Calculated properties

AM05 predicts that InB₃P₄ (#215) (remark: doubtful) has an estimated Vickers hardness (empirical correlation) of 11.61 GPa, an isotropic aggregate VP of 7.699 km/s, a speed of sound (shear waves, polycrystal) of 4.502 km/s and a Debye temperature ΘD from the average sound velocity of 604.9 K.
When GaSb (F-43m) is measured, the Knoop hardness is 4.41 GPa, the longitudinal speed of sound is 4.3 km/s, the transverse speed of sound is 2.52 km/s and the Debye temperature is 266 K (zincblende, 300 K). PBEsol gives gallium antimonide (GaSb) an estimated Vickers hardness (empirical correlation) of 4.624 GPa, an isotropic aggregate VP of 4.062 km/s, a speed of sound (shear waves, polycrystal) of 2.344 km/s and a Debye temperature ΘD from the average sound velocity of 253.6 K.
In the lab, GaAs (F-43m) shows a microindentation hardness of 7.21 GPa, a longitudinal speed of sound of 5.24 km/s and a transverse speed of sound of 3.35 km/s (single crystal, 300 K, piezoelectrically active shear mode). In the lab, GaAs (zincblende, F-43m) shows a Debye temperature of 344 K (300 K). PBEsol+D3(BJ) predicts that SC16 gallium arsenide has an estimated Vickers hardness (empirical correlation) of 6.834 GPa, an isotropic aggregate VP of 4.797 km/s, a speed of sound (shear waves, polycrystal) of 2.783 km/s and a Debye temperature ΘD from the average sound velocity of 335.7 K.
In the lab, Ge (Fd-3m) shows a microindentation hardness of 7.644 GPa, a longitudinal speed of sound of 5.41 km/s, a transverse speed of sound of 3.2 km/s (cubic) and a Debye temperature of 370 K (diamond, 0 K). GFN1-xTB (tight binding) predicts that diamond-cubic Ge (Fd-3m) has an estimated Vickers hardness (empirical correlation) of 4.996 GPa, an isotropic aggregate VP of 4.789 km/s, a speed of sound (shear waves, polycrystal) of 2.587 km/s and a Debye temperature ΘD from the average sound velocity of 296.4 K.
SevenNet-l3i5 (machine-learned potential) gives zinc blende tin carbide an estimated Vickers hardness (empirical correlation) of 9.972 GPa, an isotropic aggregate VP of 5.746 km/s, a speed of sound (shear waves, polycrystal) of 3.166 km/s and a Debye temperature ΘD from the average sound velocity of 412.9 K.
When C (Fd-3m) is measured, the Vickers hardness is 10000 kgf/mm², or 98.067 GPa (diamond), the longitudinal speed of sound is 18.2 km/s (cubic), the transverse speed of sound is 12.31 km/s (cubic, 298 K, quasi-isotropic) and the Debye temperature is 2230 K (compiled low-temperature limit). CHGNet 0.3.0 (machine-learned potential) predicts that diamond (carbon) has an estimated Vickers hardness (empirical correlation) of 37.09 GPa, an isotropic aggregate VP of 13.58 km/s, a speed of sound (shear waves, polycrystal) of 8.378 km/s and a Debye temperature ΘD from the average sound velocity of 1540 K.
Measurements on Si (Ia-3) find a Debye temperature of 517 K (polycrystal, calorimetric, low-temperature heat capacity). Measurements on Si (Fd-3m) find a longitudinal speed of sound of 9 km/s (anisotropic). Measurements on Si (cubic, Fd-3m) find a Knoop hardness of 1150 kgf/mm², or 11.28 GPa (298 K). Measurements on Si (diamond, Fd-3m) find a transverse speed of sound of 5845 m/s (298 K). PBE predicts that BC8 silicon (remark: doubtful) has an estimated Vickers hardness (empirical correlation) of 9.419 GPa, an isotropic aggregate VP of 8.122 km/s, a speed of sound (shear waves, polycrystal) of 4.965 km/s and a Debye temperature ΘD from the average sound velocity of 617.9 K.
GFN1-xTB (tight binding) gives Ga₄SbAs₃ (#215) an estimated Vickers hardness (empirical correlation) of 3.281 GPa, an isotropic aggregate VP of 4.096 km/s, a speed of sound (shear waves, polycrystal) of 2.060 km/s and a Debye temperature ΘD from the average sound velocity of 234.1 K.
LDA predicts that In₄PN₃ (#215) has an estimated Vickers hardness (empirical correlation) of 6.627 GPa, an isotropic aggregate VP of 5.246 km/s, a speed of sound (shear waves, polycrystal) of 2.613 km/s and a Debye temperature ΘD from the average sound velocity of 338.2 K.
SevenNet-l3i5 (machine-learned potential) gives zinc blende SiGe (#216) an estimated Vickers hardness (empirical correlation) of 6.019 GPa, an isotropic aggregate VP of 5.882 km/s, a speed of sound (shear waves, polycrystal) of 3.229 km/s and a Debye temperature ΘD from the average sound velocity of 383.2 K.
Experimentally, BP (F-43m) has a nanoindentation hardness of 26 GPa (polycrystal, load 0.5 N, Berkovich nanoindentation) and a Debye temperature of 985 K. PET-MAD-S 1.6 (machine-learned potential) gives c-boron phosphide an estimated Vickers hardness (empirical correlation) of 23.52 GPa, an isotropic aggregate VP of 11.27 km/s, a speed of sound (shear waves, polycrystal) of 7.248 km/s and a Debye temperature ΘD from the average sound velocity of 1044 K.
Experiment gives InSb (F-43m) a Knoop hardness of 2.16 GPa, a longitudinal speed of sound of 3.59 km/s (293 K), a transverse speed of sound of 1.91 km/s (293 K) and a Debye temperature of 203 K (zincblende, 300 K). PBEsol predicts that zinc-blende InSb (F-43m) has an estimated Vickers hardness (empirical correlation) of 3.221 GPa, an isotropic aggregate VP of 3.556 km/s, a speed of sound (shear waves, polycrystal) of 1.929 km/s and a Debye temperature ΘD from the average sound velocity of 197.3 K.